| Compound | Symmetry | Theory | Volume [Å³/atom] | measured |
|---|---|---|---|---|
| MnNb2N3 | P6322 | DFT-r2SCAN | 10.5 | - |
| AuGeNbO5 | P-1 | DFT-r2SCAN | 14.6 | - |
| VO(PO4) | P4/n | r²SCAN+rVV10 | 11.3 | VO(PO4) (Pnma): volume 11.87 Å³/atom (diffraction) |
| Rb2CuPd2S4 | Cmcm | r²SCAN+rVV10 | 23.8 | - |
| Al2N | P3m1 | DFT-r2SCAN | 12.8 | - |
| SiC | R-3m | r²SCAN+rVV10 | 10.9 | SiC (R3m): volume 10.33 Å³/atom (diffraction) |
| Cd2AsSe4F | Pnnm | r²SCAN+rVV10 | 24.3 | - |
| Fe4N | R-3m | DFT-r2SCAN | 10.9 | Fe4N (P-43m): volume 10.89 Å³/atom (diffraction) |
| K3Ag5F16 | P422 | DFT-r2SCAN | 15.6 | - |
| GeSi3 | P-4m2 | DFT-r2SCAN | 20.7 | - |
| RbTlFeCrVO5(PO4) | C2/m | r²SCAN+U | 15.5 | - |
| Ta2RhZn | P4/mmm | DFT-r2SCAN | 15.8 | - |